Computed values

Sn3Ge3Si2 in R3m by vdW-DF -> calculated energy band gap 0.0 eV
Na₂UF₈ in No. 139, +3.6% biaxial strain in the (001) plane by DFT-PBEsol -> calculated energy band gap 2.8 eV
RbCl₃ in No. 166 by evGW@r2SCAN -> calculated energy band gap 7.1 eV
Ga₅B₃N₇P in No. 156 by r2SCAN+rVV10 -> calculated energy band gap 0.0 eV
C₁₂H₁₂Br₂Cl₂CuN₂ in No. 2, +3% biaxial strain in the (001) plane, other dimensions held by HSE06+D3 -> calculated energy band gap 2.9 eV
YbNi2Ge2 in I4/mmm, -1.5% uniaxial strain along [001] by r2SCAN+rVV10 (remark: 4f levels left out) -> calculated energy band gap 0.0 eV; vs measured: unstrained YbNi2Ge2 (I4/mmm): band gap 0 eV (a metal, no gap)
Li₇TaO₆ in No. 146, +2.25% shear strain between [0001] and [11-20] by DFT-HSE06 -> calculated energy band gap 6.1 eV
BaSr₃Pt₄Te₄ in No. 12, +1% uniaxial strain along [010] by DFT-r2SCAN -> calculated energy band gap 0.0 eV
LaTlSeTe in No. 187 by mBEEF -> calculated energy band gap 1.8 eV
C₉H₅N in No. 2 by r2SCAN+D3(BJ) -> calculated energy band gap 3.1 eV
Rh₅CoAl₆ in No. 65 by optB86b-vdW -> calculated energy band gap 0.0 eV
CuMn₂Se₄ in No. 227, spins up-up-down-down by DFT-r2SCAN -> calculated energy band gap 0.0 eV
Pt₃Pd₄Sn in No. 12 by DFT-HSE06 -> calculated energy band gap 0.0 eV
LaAgIn₅ in No. 123 by BEEF-vdW -> calculated energy band gap 0.0 eV
SrCaO4 in C2 by HLE17 -> calculated energy band gap 3.8 eV
MnAu₂Ag₆ in No. 2, +2% uniaxial strain along [100], other dimensions held by v2-sregTM -> calculated energy band gap 0.0 eV
Ti₃Pb in No. 139 by LAK -> calculated energy band gap 0.0 eV
cesium orthotitanate (Cs₄TiO₄) in No. 12 by DFT-HSE06 -> calculated energy band gap 2.2 eV
TiZr₁₅ in No. 221 by DFT-HSE06 -> calculated energy band gap 0.0 eV
Pb₅SnS₅Te in No. 156 by r2SCAN+rVV10 -> calculated energy band gap 0.2 eV
Cu₂HgSiS₄ in No. 121, at 4 GPa by DFT (LDA) -> calculated energy band gap 0.6 eV
Pd4AuNiSn4 in Pm by DFT-HSE06 -> calculated energy band gap 0.0 eV
Co₂Cu₃Pt₃ in No. 6, on the lattice of Co2Cu3Ni3 by DFT-PBEsol -> calculated energy band gap 0.0 eV
Sr₂RuAlO₆ in No. 225, +2% biaxial strain in the (001) plane by PBEsol+SOC (remark: not the ground state) -> calculated energy band gap 0.0 eV
CTe2 in Pbcn by evGW0@r2SCAN -> calculated energy band gap 1.9 eV
BaMnOsO6 in P312, -4.5% biaxial strain in the (0001) plane by DFT-HSE06 (remark: doubtful) -> calculated energy band gap 0.0 eV
SbS2 in C2/m, +3% biaxial strain in the (001) plane by GW (G0W0 from r2SCAN) -> calculated energy band gap 1.4 eV
SrCa₃MgIn₃ in No. 160, R3m order with 25% unlike pairs by HSE03 -> calculated energy band gap 0.0 eV
MoSnS₄ in No. 59 by HSE06+D3(BJ) -> calculated energy band gap 0.0 eV
TiCrIrZn in No. 216, spins parallel by DFT (LDA) -> calculated energy band gap 0.0 eV
Ba₃In₂O₆ in No. 139, -2.4% biaxial strain in the (001) plane by SCAN0 -> calculated energy band gap 3.3 eV; vs measured: unstrained Ba3In2O6 (tetragonal, I4/mmm): band gap 2.8 eV (powder)
PbFBr in No. 12 by DFT-HSE06 -> calculated energy band gap 4.0 eV